| crystal | space group | system | functional | remark | result | experimental value |
|---|---|---|---|---|---|---|
| interfacial Mg in the Mo(110)/Al₂O₃(0001) coincidence interface (alpha polymorph of Al₂O₃, Al-terminated) | - | most compressed Mo site, solute density 1/0.77 nm⁻², coincidence cell 11:4, twist 7.1°, ε(Al₂O₃) = 2.4%, -3.9% | DFT (r2SCAN) | not checked against measurements; an idealized interface, with no sites tried inside the Al2O3; the cell's two interfaces act on each other across the thin layer | segregation energy from a substitutional site in bulk Mo (negative if bound) -1.40 eV | - |
| diamond cubic Si | - | Ga at an interstitial site, most stable geometry for each charge state | hybrid DFT (HSE06) | - | isotropic principal value of the elastic dipole (positive if it expands the crystal) (charge +1, Fermi level at the valence band top) 9.1 eV | - |
| hydroxylated m-ZrO₂(1̄11) with 4.5 bridging OH/nm² | - | reaction C3H9OSi* + H2 → C3H10OSi + H* at a full inhibitor layer of (dimethylamino)trimethylsilane (bound by SiMe3(NMe2) + H* → SiC3H9* + C2H7N; 3.0 per nm²), 1.33 nm² supercell | r2SCAN+rVV10 | - | Bader charge of the reacting Zr atom at the transition state 2.64 e; Bader charge of the reacting O atom at the transition state -1.47 e | - |
| fcc Rh | - | Rh-vacancy-assisted migration of Rh-site Nb, path: the lowest for long-range travel | RPBE | a rival form or path lies close; the same calculation in PBEsol missed its lab check | migration volume (positive if pressure raises the barrier) 3.2 Å³; slope of the migration barrier with tensile biaxial strain in the (111) plane (minimum over orientations) -90 meV/%; slope of the migration barrier with tensile biaxial strain in the (111) plane (maximum over orientations) -50 meV/%; slope of the migration barrier with tensile strain under uniaxial stress along [100] (minimum over orientations) -122 meV/%; slope of the migration barrier with tensile strain under uniaxial stress along [100] (maximum over orientations) 46 meV/% | - |
| La-Pt-Zn compound La₃Pt₄Zn₄ | No. 71 | lattice parameters a < b < c | DFT (r2SCAN) | - | lattice constant a 4.138 Å; lattice constant b 7.513 Å; lattice constant c 14.450 Å | a = 14.399, b = 7.481, c = 4.157 Å (single crystal, single-crystal X-ray diffraction, on the paper's own axes) |
| anatase-phase TiO₂ with 2 Ti replaced by La and 2 O replaced by F in a cell of 8 formula units | - | lowest-energy arrangement identified, zero stress, space group P1̄, ideal anatase setting with a ≤ b, monodomain, clamped (constant-strain) response at 0 K | DFT (PBEsol) | the same calculation in r2SCAN+rVV10 missed its lab check; the anatase cell is partly reconstructed | permittivity between fields of ±1 MV/cm (along b) 66.5; polarization induced by 1 MV/cm (along b) 5.80 μC/cm²; energy density stored at 1 MV/cm (along b) 2.81 J/cm³ | - |
| amorphous In₂O₃ | - | In atom (bonded to 5 O at 2.08 to 2.27 Å) (the lower in coupling of 2 such), non-defective cell, melt-quench realization 2 | DFT (r2SCAN) | such values missed their lab check, which had only other elements; a learned potential made the glass | quadrupole coupling C_Q of ¹¹⁵In -169 MHz; field-gradient asymmetry η 0.26 | - |
| Ti(N(CH3)2)2 adsorbed on Si/Ti-terminated Ti5Si3(0001) | - | - | RPBE//rev-vdW-DF2 | the same calculation in rev-vdW-DF2 missed its lab check; its magnetic state may differ from rev-vdW-DF2's; the program warned about an electronic state | formation energy (against Ti(s), CH4(g), NH3(g) and H2(g)) 2.92 eV | - |